Calculated properties

Calculations on Y2Co15Ga2 (R-3m) with DFT-r2SCAN yield a net magnetic moment of 1.25 μB per atom. With DFT-r2SCAN, we obtain for the thallium strontium tantalum oxide TlSr2TaO6 (No. 87) a volume of 14.0 Å³ per atom. With DFT-r2SCAN, we obtain for FeSr2O3Cl (No. 129) a largest atomic moment of 3.62 μB, a magnetisation of 0.00 T and a lead of parallel spins over the best other order of -250 meV per magnetic atom. In the lab, FeSr2O3Cl (P4/nmm) shows an ordered moment of 3.93 μB (for Fe, at 4 K, by neutron diffraction, on a powder). With DFT-HSE06, we obtain for Cu3VS4 (I-42m) a computed least direct gap of 1.10 eV.